{"compound": "cubic PPdRu", "space_group": "F-43m, cubic", "method": "r²SCAN", "volume [Å³ per atom]": 14.3}
{"compound": "HfTiSe4", "space_group": "P2/m", "system": "at 4 GPa", "method": "rVV10", "near-Fermi-level density of states (DOS, window half-width ≈ 0.2 eV) [states/eV per atom]": 0.246}
{"compound": "orthorhombic Cu2NiSn", "space_group": "Amm2, orthorhombic", "experiment": "Cu2NiSn (Fm-3m): volume 13.26 Å³/atom (diffraction)", "method": "HSE06", "volume [Å³ per atom]": 13.7}
{"compound": "monoclinic Br2Cl4KNaTe", "space_group": "C2, monoclinic", "method": "r2SCAN+D3(BJ)-ATM", "volume [Å³ per atom]": 31.9}
{"compound": "orthorhombic As4MgNa2Rb2Zn3", "space_group": "Fmm2, orthorhombic", "method": "PBEsol", "volume [Å³ per atom]": 24.5}
{"compound": "trigonal OSc6", "space_group": "P-31m, trigonal", "system": "under an applied pressure of 0.5 GPa", "method": "r²SCAN", "volume [Å³ per atom]": 20.8}
{"compound": "tetragonal zinc telluride", "space_group": "I4/m, tetragonal", "experiment": "ZnTe (F-43m): formation enthalpy -28.1 kcal/mol (298 K)", "method": "r²SCAN", "heat of formation [eV atom⁻¹]": -0.43}
{"compound": "cubic Be4O3Te", "space_group": "P-43m, cubic", "method": "r2SCAN+D3(BJ)", "theoretical band gap [eV]": 0.19}
{"compound": "tetragonal AgAlCuS4Sc", "space_group": "I-4, tetragonal", "method": "PBEsol", "low-frequency dielectric constant": 10.2}
{"compound": "La7YSe12", "space_group": "C2", "method": "PBEsol", "bulk modulus B0 [GPa]": 38}
{"compound": "tetragonal CuScZnZr", "space_group": "P4mm, tetragonal", "method": "optB86b-vdW", "net magnetic moment μ [μ_B/atom]": 0.12}
{"compound": "tetragonal AgAuCaGeTe4", "space_group": "I-4, tetragonal", "method": "r²SCAN", "volume [Å³ per atom]": 34.0}
{"compound": "orthorhombic Al2InY6Zn3", "space_group": "Immm, orthorhombic", "method": "r²SCAN", "heat of formation [eV atom⁻¹]": -0.47}
{"compound": "HfNbSi2C4", "space_group": "P3m1", "method": "MS2", "near-Fermi-level density of states (DOS, window half-width ≈ 0.2 eV) [states/eV per atom]": 0.370}
{"compound": "r-boron nitride", "system": "+2% equibiaxial strain in (0001), other strain components zero", "experiment": "unstrained BN (3-layer polytype, R3m): optical gap 5.95 eV (8 K, micro-photoluminescence)", "method": "DD-RSH-CAM", "theoretical band gap [eV]": 6.29}
{"compound": "rhombohedral BrF2Rb", "space_group": "R-3m, rhombohedral", "method": "PET-MAD-S 1.6 (machine-learned potential)", "remark": "without LO-TO splitting", "highest phonon wavenumber at q = 0 (without LO–TO splitting) [cm⁻¹]": 479}
{"compound": "Sn6S5Se", "space_group": "P-3m1", "method": "PBEsol", "bulk modulus B0 [GPa]": 61}
{"compound": "orthorhombic AcBLi2S2Se2", "space_group": "Fmm2, orthorhombic", "method": "PBEsol", "harmonic average of the effective mass of holes over crystal directions [m_e]": 0.673, "modulus of rigidity (Hill average) [GPa]": 30.87, "E_Hill [GPa]": 79.03, "highest zone-center phonon frequency of the computed cell [cm⁻¹]": 647.7, "mixing energy relative to Li2AcBS4 and Li2AcBSe4 in the I-42m structure [meV/atom]": 0.430, "νH": 0.280}
{"compound": "MnZrF6", "space_group": "R-3", "system": "on the lattice of MnVF6", "method": "BLYP", "highest spin moment of any atom [Bohr magnetons]": 4.525}
{"compound": "Ta5MoN6", "space_group": "Imm2", "method": "PBEsol", "remark": "without LO-TO splitting", "highest phonon wavenumber at q = 0 (without LO–TO splitting) [cm⁻¹]": 699}
{"compound": "orthorhombic Co3Mn2Tl", "space_group": "Cmmm, orthorhombic", "system": "in the unit cell of Mn2Co3Al", "method": "PBEsol", "remark": "without LO-TO splitting", "highest phonon wavenumber at q = 0 (without LO–TO splitting) [cm⁻¹]": 378}
{"compound": "Pt3Se4Te2", "space_group": "P3m1", "system": "+1.6% uniaxial strain along [11-20]", "method": "r2SCAN+rVV10", "near-Fermi-level density of states (DOS, window half-width ≈ 0.2 eV) [states/eV per atom]": 0.299}
{"compound": "HfRuI6", "space_group": "P-31m", "method": "PET-MAD-S 1.6+D3(BJ) (machine-learned potential)", "remark": "without LO-TO splitting", "highest phonon wavenumber at q = 0 (without LO–TO splitting) [cm⁻¹]": 198}
{"compound": "Ti2RhZn", "space_group": "Fm-3m", "system": "on the lattice of Sc2RhZn", "method": "HSE06", "near-Fermi-level density of states (DOS, window half-width ≈ 0.2 eV) [states/eV per atom]": 0.969, "mean carrier speed at the Fermi energy [10⁵ m/s]": 2.803}
{"compound": "trigonal Al6AsP5", "space_group": "P3m1, trigonal", "method": "PBEsol", "optical anisotropy Δn (ne − no)": -0.002}
{"compound": "Zr2N2Se", "space_group": "P63/mmc", "system": "-1% biaxial strain in the (0001) plane", "method": "PET-OMAD-S+D3(BJ) (machine-learned potential)", "energy difference ΔE with respect to the unstrained lattice [meV/atom]": 3.401, "mean in-plane stress (negative in compression) [GPa]": -3.834}
{"compound": "orthorhombic Ca4IrN4Rh2Ru", "space_group": "Fmmm, orthorhombic", "method": "PET-MAD-S 1.6 (machine-learned potential)", "heat of formation [eV atom⁻¹]": -0.71}
{"compound": "Ca3Zn2Ga", "space_group": "P4/mmm", "system": "+1% biaxial strain in the (100) plane, other dimensions held", "method": "HSE06", "near-Fermi-level density of states (DOS, window half-width ≈ 0.2 eV) [states/eV per atom]": 0.499, "energy difference ΔE with respect to the unstrained lattice [meV/atom]": 1.199, "mean in-plane stress (negative in compression) [GPa]": 0.746}
{"compound": "cubic AlCo4Ti", "space_group": "F-43m, cubic", "method": "PBEsol", "lowest ω_opt(Γ) (< 0 if imaginary) [cm⁻¹]": 66.29}
{"compound": "monoclinic AlPSe3", "space_group": "C2/m, monoclinic", "method": "rVV10", "lowest ω_opt(Γ) (< 0 if imaginary) [cm⁻¹]": 42.67}
{"compound": "monoclinic tin(IV) oxide", "space_group": "C2/m, monoclinic", "experiment": "SnO2 (phase not stated): band gap 3.6 eV (macroscopic bulk)", "method": "r²SCAN", "theoretical band gap [eV]": 1.83}
{"compound": "orthorhombic Au2CsF8Li", "space_group": "Imm2, orthorhombic", "method": "HISS+SOC", "remark": "without LO-TO splitting", "highest phonon wavenumber at q = 0 (without LO–TO splitting) [cm⁻¹]": 656}